| compound | symmetry | functional | result | expt. |
|---|---|---|---|---|
| rhombohedral PdCu₃Au₃ | R-3 | DFT-r2SCAN | Pd 4d orbital occupancy per atom 9.5; occupied Pd 4d band center relative to the Fermi level -2.54 eV; Cu 3d orbital occupancy per atom 9.8; occupied Cu 3d band center relative to the Fermi level -2.50 eV; Au 5d orbital occupancy per atom 9.7; occupied Au 5d band center relative to the Fermi level -4.63 eV | - |
| monoclinic ScSb₃S₆ | P2₁/m | r2SCAN+rVV10 | main component Vzz of the EFG tensor at Sc 0.64 ×10²¹ V/m²; electric field gradient asymmetry η at the scandium nucleus 0.40; unsigned quadrupole coupling constant (QCC) of Sc 3.43 MHz; highest Sc NQR frequency 0.722 MHz | - |
| tetragonal MnNiPd₆ | P4/mmm | DFT-r2SCAN | shortest Ni–Pd bond length 2.70 Å; nearest-neighbour Pd–Pd distance 2.70 Å; shortest Mn–Pd bond length 2.73 Å | - |
| Li2CO3 | P63/mcm | DFT-r2SCAN | average volume per atom 8.0 Å³ per atom | Li2CO3 (C2/c): volume 9.73 Å³/atom (diffraction) |
| Sr3Pd2As3 | Cmcm | r2SCAN+rVV10 | formation energy from the elements -1.11 eV/atom | - |
| B2 VFe | - | DFT-r2SCAN | C11 228 GPa; C12 47.2 GPa; C44 97.4 GPa | - |
| CoNi5Ga6 | Immm | DFT-r2SCAN | shortest Ni–Ga bond length 2.48 Å; shortest Co–Ga bond length 2.50 Å | - |
| monoclinic AgGeNbO₅ | C2/c | DFT-r2SCAN | electron effective mass 1.20 m_e | - |
| Ba2YAg3Bi4 | P-4m2 | r2SCAN+rVV10 | theoretical Eg (with SOC) 0.00 eV | - |
| hexagonal Rb₂ThF₆ | P-62m | DFT-r2SCAN | bulk modulus 47 GPa | - |
| monoclinic PdInSn₂ | P2₁/m | DFT-r2SCAN | average Bader volume of Pd 20.8 Å³; average Bader volume of In 22.9 Å³; average Bader volume of Sn 23.9 Å³ | - |
| orthorhombic Cs₂NaTlBi₂ | Ibam | r2SCAN+rVV10 shifted to the HSE06 gap | theoretical offset of the absorption onset above the band gap 0.33 eV; photon energy hν at the 10 per micron onset of direct absorption 1.22 eV; direct-transition absorption coefficient α(589 nm) 33 per μm; ideal solar conversion efficiency of a 0.5 micron thick PV cell without phonon-assisted absorption 10.2 % | - |